Simulation summary

With CHGNet 0.3.0+D3(BJ) (machine-learned potential), we obtain for orthorhombic SrSnO3 (Cmcm) (-1.6% uniaxial strain along [100]) a cell volume per atom of 13.3 A^3/atom. In the lab, unstrained SrSnO3 (Pnma) shows a volume of 13.13 Å³/atom (diffraction).

Calculations on AlBAs2 (R3m) (-3% uniaxial strain along [1-100]) with PBEsol yield a cell volume per atom of 17.8 A^3/atom.

With r2SCAN, we obtain for orthorhombic Mg2TeO5 (Cmcm) a cell volume per atom of 12.2 A^3/atom.

With PET-OMAD-S (machine-learned potential), we obtain for triclinic BiTeS (P1) a cell volume per atom of 30.7 A^3/atom.